formula & space group & case & theory & remark & result & experiment \\
\hline
zinc-blende CdSe & - & -1% uniaxial strain along [110] & r2SCAN & - & cell volume per atom 28.8 A^3/atom & unstrained CdSe (P63mc): volume 28.05 Å³/atom (diffraction) \\
orthorhombic AlPO$_{4}$ & Cmmm, #65 & on the lattice of AlAsO4 & HSE06 & - & computed electronic band gap 3.76 eV & unstrained AlPO4 (phase not stated): optical gap 8.1 eV \\
hexagonal NaAlAsH & P6$_{3}$mc, #186 & on the lattice of NaAlPH & PBEsol & without LO-TO splitting & maximum zone-center phonon frequency (no LO-TO splitting) 1632 cm⁻¹ & - \\
orthorhombic V$_{5}$Fe & Cmmm, #65 & - & MACE-MPA-0 (machine-learned potential) & - & G$_{VRH}$ 68.60 GPa; Hill Young's modulus E$_{H}$ 186.5 GPa; ν$_{H}$ 0.360; speed of sound (longitudinal, polycrystalline) 6.843 km/s; isotropic aggregate V$_{S}$ 3.204 km/s; Debye temperature derived from elastic moduli 458.4 K & - \\
monoclinic Mg$_{10}$GdY & C2/m, #12 & - & HSE03 & - & cell volume per atom 24.8 A^3/atom & - \\
Mg2GaBiO6 & R3 & -4.5% biaxial strain in the (10-10) plane & r2SCAN & - & strain energy per atom 43.77 meV/atom; mean in-plane stress (negative in compression) -14.72 GPa & - \\
PN & P1 & - & rev-vdW-DF2 & doubtful & c 8.826 Å & - \\
In4GaAs4Sb & I-4m2 & - & r2SCAN & - & lattice parameter a 4.321 Å; c 30.59 Å; calculated density 5.525 g/cm^3; average nearest-neighbor distance 2.624 Å; shortest Ga nearest-neighbour distance 2.526 Å; maximum first-shell Ga–neighbour separation r$_{max}$ 2.526 Å & - \\
triclinic Sc$_{4}$La$_{3}$BiO$_{12}$ & P1, #1 & +2% biaxial strain in the (001) plane, other dimensions held & r2SCAN & - & computed electronic band gap 3.92 eV & - \\
hexagonal V$_{3}$Zn$_{4}$ & P6/mmm, #191 & - & r2SCAN+SOC & - & average DOS within approximately ±0.2 eV of the Fermi level 0.619 states/eV per atom & - \\
VW2MoSi8 & Cmmm & - & PET-OMat-S (machine-learned potential) & - & G$_{VRH}$ 155.1 GPa; Hill Young's modulus E$_{H}$ 370.0 GPa; ν$_{H}$ 0.193; speed of sound (longitudinal, polycrystalline) 7.322 km/s; isotropic aggregate V$_{S}$ 4.516 km/s; Debye temperature derived from elastic moduli 623.6 K & - \\
trigonal TiPt$_{2}$S$_{2}$Se$_{4}$ & P3m1, #156 & at 2 GPa & LDA & - & average DOS within approximately ±0.2 eV of the Fermi level 0.292 states/eV per atom & - \\
W2SiC & Imm2 & - & r2SCAN & - & cell volume per atom 12.8 A^3/atom & - \\
orthorhombic Cr$_{2}$InB$_{2}$ & Cmmm, #65 & - & PBEsol & without LO-TO splitting & maximum zone-center phonon frequency (no LO-TO splitting) 906 cm⁻¹ & - \\
rhombohedral CdHgZn$_{2}$S$_{4}$ & R3m, #160 & -4.5% uniaxial strain along [11-20] & DD-r2SCANH & - & computed smallest direct gap 1.840 eV & - \\
cubic Cs$_{2}$SrCaBr$_{6}$ & Fm$\bar{3}$m, #225 & - & r2SCAN & - & formation energy -2.38 eV per atom & - \\
rhombohedral Hg$_{2}$Zn$_{3}$S$_{2}$Te$_{3}$ & R3m, #160 & -0.5% biaxial strain in the (10-10) plane & PET-OMat-S (machine-learned potential) & - & strain energy per atom 0.380 meV/atom; mean in-plane stress (negative in compression) -0.409 GPa & - \\
ThCr2Si2-type SrCo$_{2}$Si$_{2}$ & - & +1% biaxial strain in the (001) plane & r2SCAN & without LO-TO splitting & maximum zone-center phonon frequency (no LO-TO splitting) 390 cm⁻¹ & - \\
orthorhombic Ba$_{2}$SiGe & Amm2, #38 & - & MS2 & - & formation energy -0.52 eV per atom & - \\
tetragonal LaPt$_{2}$Mg$_{2}$ & P4/mmm, #123 & - & r2SCAN & - & calculated density 9.029 g/cm^3; average nearest-neighbor distance 2.788 Å; lattice parameter a 4.250 Å; c 5.882 Å; mean Mg-site bond distance (CN = 4) 2.662 Å & - \\
rhombohedral CrAlCl$_{6}$ & R$\bar{3}$, #148 & - & PBEsol+U+SOC & - & m$_{e}$* 2.29 m_0 & - \\
monoclinic InAlTe$_{3}$ & Cc, #9 & - & DD-r2SCANH & - & computed smallest direct gap 2.088 eV & - \\
hexagonal SrAuP & P$\bar{6}$m2, #187 & - & PBEsol & without LO-TO splitting & maximum zone-center phonon frequency (no LO-TO splitting) 237 cm⁻¹ & - \\
trigonal Ge$_{6}$SSe$_{4}$Te & P3m1, #156 & - & MVS & doubtful: the gap is so narrow that the bands may be inverted & reciprocal of the direction-averaged inverse hole effective mass 0.194 m_0 & - \\
CSi7 & Cm & - & r2SCAN+SOC & - & average DOS within approximately ±0.2 eV of the Fermi level 0.032 states/eV per atom & - \\
tetragonal CuHg$_{2}$AlS$_{4}$ & I$\bar{4}$, #82 & - & HSE06 & - & formation energy -0.61 eV per atom & - \\
rhombohedral Zn$_{6}$MgS$_{6}$Se & R3m, #160 & - & PBEsol & - & cell volume per atom 20.1 A^3/atom & - \\
orthorhombic Mo$_{2}$RuCu & Cmmm, #65 & - & HSE06 & without LO-TO splitting & maximum zone-center phonon frequency (no LO-TO splitting) 248 cm⁻¹ & - \\
In4PAs2Sb & P-4m2 & - & PBEsol & - & cell volume per atom 29.0 A^3/atom & - \\
lonsdaleite Si & - & +3% shear strain between [1-100] and [0001] & HSE06 & - & computed smallest direct gap 1.638 eV; strain energy per atom 3.041 meV/atom; shear stress component 1.615 GPa & unstrained Si (crystalline silicon, Fd-3m): smallest direct gap 3.35 eV (E0' transition) \\
hexagonal Ti$_{6}$SeO$_{5}$ & P$\bar{6}$2m, #189 & - & CHGNet 0.3.0 (machine-learned potential) & - & lowest zone-center optical phonon frequency (negative if imaginary) -48.98 cm⁻¹ & - \\
tetragonal TaTiHf$_{4}$Si$_{4}$ & P4/m, #83 & - & HSE06 & - & formation energy -0.87 eV per atom & - \\